Crystal	Symmetry	Functional	Result	measured
Tl2AgICl4	P2/m	r²SCAN+rVV10	mean Bader charge on thallium atoms 0.77 e; mean Bader charge on silver atoms 0.53 e; mean Bader charge on iodine atoms 0.33 e; mean Bader charge on chlorine atoms -0.60 e	-
Ni3TiSe2S2	Cmm2, orthorhombic	r2SCAN	ΔH_f -0.67 eV/atom	-
SrCuScTe3	P2_1/m, monoclinic	r²SCAN+rVV10	bulk modulus 44 GPa	-
YSc5Ag4	P4/mmm	r2SCAN	main component V_zz of the EFG tensor at Y -0.61 ×10²¹ V/m²; EFG asymmetry parameter η at the Y site 0.00	-
C14H14O3P2S	P-1	r²SCAN+rVV10	conduction-band effective mass at 14° from [10−1] 1.2 mₑ; conduction-band effective mass at 14° from [111] 2.5 mₑ; m_e* at 18° from b 8.7 mₑ	-
CaPtSi3	I4mm, tetragonal	r2SCAN	shear modulus μ 48.8 GPa; Young's modulus 128 GPa; Poisson ratio (ν) 0.31; ρ_calc 6.04 g cm⁻³; bulk modulus 111 GPa; elastic anisotropy (universal index) 0.18	-
ZrAsSe	Immm, orthorhombic	r2SCAN	α_s (opaque sample) 55 %; daylight transmission at 10 nm thickness 30 %; width of the photon-energy range with hyperbolic dispersion 0.28 eV; absorptive part ε_2 of the interband dielectric function averaged from 800 to 2500 nm 13	-
TlSrInF6	Imma, orthorhombic	r2SCAN	number of electrons in occupied 6s states per Tl atom 1.9; normalized first moment of the occupied Tl 6s projected density of states about the VBM -1.41 eV; number of electrons in occupied 6p states per Tl atom 0.3; normalized first moment of the occupied Tl 6p projected density of states about the VBM -2.00 eV; number of electrons in occupied 5s states per In atom 0.4; normalized first moment of the occupied In 5s projected density of states about the VBM -5.03 eV	-
ErPt4In	F-43m, cubic	r2SCAN	N(E_F) with SOC 0.55 per eV per atom	-
Ba2YBiO6	R-3, rhombohedral	r2SCAN	average electron effective mass 0.56 mₑ	-
CuSbTe	Pnma	r²SCAN+rVV10	N(E_F) with SOC 0.04 per eV per atom	-
ZnGaAlTe2Se2	P1, triclinic	r²SCAN+rVV10	bandgap pressure coefficient α_P -60.2 meV/GPa; calculated derivative of the band gap with respect to ln V 2.46 eV; bulk modulus 40.8 GPa	-
SrFeF5	Immm, orthorhombic	r²SCAN+U	cell volume per atom 16.4 Å3/atom	SrFeF5 (P21/c): volume = 13.46 Å³/atom (diffraction)
La2CuZn3	Pmm2, orthorhombic	r2SCAN	number of electrons in occupied 3d states per Zn atom 9.9; mean energy of the filled zinc 3d states measured from the Fermi level -7.33 eV	-
KFeCr2O7(O2)	P2_1/m, monoclinic	r²SCAN+U	Curie-Weiss temperature θ_CW 3.3 K	-
Na4Ba3As4	Immm, orthorhombic	r2SCAN	r2SCAN E_g w/o SOC 0.25 eV	-
C9H14O2	P21	r²SCAN+rVV10	number of electrons in occupied 2p states per C atom 2.8; normalized first moment of the occupied C 2p projected density of states about the VBM -4.47 eV; number of electrons in occupied 1s states per H atom 0.7; normalized first moment of the occupied H 1s projected density of states about the VBM -4.85 eV; number of electrons in occupied 2p states per O atom 4.7; normalized first moment of the occupied O 2p projected density of states about the VBM -3.74 eV	-
MgCuGa	Imma, orthorhombic	r2SCAN	number of electrons in occupied 3d states per Cu atom 9.7; mean energy of the filled copper 3d states measured from the Fermi level -3.81 eV; number of electrons in occupied 4s states per Ga atom 1.3; mean energy of the filled gallium 4s states measured from the Fermi level -7.31 eV; number of electrons in occupied 4p states per Ga atom 3.1; mean energy of the filled gallium 4p states measured from the Fermi level -3.87 eV	-
LaMo6Se8	R-3	r2SCAN	avg. Bader vol. (La) 22.2 Å3; avg. Bader vol. (Mo) 14.3 Å3; avg. Bader vol. (Se) 26.5 Å3	-
MgTaV2O6	P1	r²SCAN+U	bandgap pressure coefficient α_P -2.8 meV/GPa; calculated derivative of the band gap with respect to ln V 0.50 eV; calculated volume deformation potential of the minimum direct band gap 0.48 eV; d ln μ/d ln V of the magnetic moment μ 0.27; bulk modulus 177 GPa	-
Hf3Fe2Ga4	C2/m, monoclinic	r2SCAN	Fermi-level DOS projected onto Hf 5d orbitals (per eV per Hf atom) 0.53; Fermi-level DOS projected onto Fe 3d orbitals (per eV per Fe atom) 0.60; Fermi-level DOS projected onto Ga 4s orbitals (per eV per Ga atom) 0.010; Fermi-level DOS projected onto Ga 4p orbitals (per eV per Ga atom) 0.13	-
Ba7TiN6	Pbcn, orthorhombic	r2SCAN	cell volume per atom 22.4 Å3/atom	-
Cs2BaInBi2	Pmc2_1, orthorhombic	r²SCAN+rVV10	In NQCC (absolute value) 114 MHz; highest nuclear quadrupole resonance frequency of indium 18.9 MHz	-
Ta3Mo2Ir	Cmmm, orthorhombic	r2SCAN	color coordinate L* 84; CIE a* -3; b* 4; C*_ab 5	-